First-principles data

formula	space group	case	experimental value	functional	remark	result
GeAsSe	Pnna	-	-	r2SCAN+rVV10	-	shear modulus G 17 GPa; Young's modulus 43 GPa
CdSnAsP	I212121	-	-	DFT-HSE06	-	calculated VBM–CBM gap 0.75 eV
ZnCo15(CO3)16	R-3, #148	-	-	r2SCAN+U	-	maximum magnetic moment on an individual atom 2.64 μ_B; magnetic polarization J 0.05 T; energetic preference for ferromagnetism over the lowest-lying alternative ordering -6 meV per magnetic atom
DyFeO3	Pnma	-	DyFeO3 (Pnma): band gap = 2.1 eV (nanostructure)	r2SCAN+U	4f levels left out	calculated minimum direct band gap 2.69 eV
In3Sn	C2/m, #12	-	-	r2SCAN+rVV10	-	V/N 26.0 Å3/atom
Gd4O4(BO3)Cl(10-1) surface	P21/c, #14	-	-	DFT-r2SCAN	-	surface energy γ 0.88 J/m2
Sn5V3O12F	P63/m	-	-	DFT-r2SCAN	-	theoretical density 4.77 g cm⁻³; ΔE vs. competing phases 143 meV per atom; E_coh 5.09 eV/atom
Fe2Co2Ge	R-3m, #166	-	-	DFT-r2SCAN	70% if the elements aren't told apart	surface area fraction of the dominant form on the equilibrium crystal shape 39 %
Y3Tl	Pm-3m	(111) surface	-	DFT-r2SCAN	on (111), next to Y	r²SCAN barrier height ΔE‡ for dissociating adsorbed NH3 0.64 eV; r²SCAN transition state energy for dissociative chemisorption of NH3 -0.31 eV; r2SCAN dissociative adsorption energy of NH3 (adjacent fragments) -3.12 eV
YMnW2O8(010) surface	P-1, #2	-	-	r2SCAN+U	-	H adsorption energy at an anion site 0.14 eV
Ca3N2	C2/m, #12	-	Ca3N2 (α, anti-bixbyite, Ia-3): band gap = 1.55 eV	DFT-HSE06	-	calculated minimum direct band gap 2.53 eV
CuTi16Sn3O40	P1, #1	-	-	DFT-r2SCAN	-	bulk elastic modulus 199 GPa
In4Se3S2(201) surface	C2/m, #12	-	-	r2SCAN+rVV10	perhaps lowered by a distortion	surface energy γ 0.33 J/m2
Mg2ZnAs2	P3m1, #156	V_{Zn}×, at the Zn-rich extreme	-	r2SCAN+rVV10	-	energy of formation 1.30 eV
Cu2Mg11O13	C2/m, #12	-	-	DFT-r2SCAN	-	V/N 9.3 Å3/atom
BiGa35Se36	P3m1, #156	-	-	HSE06+D3	-	net magnetic moment μ 0.00 μ_B/atom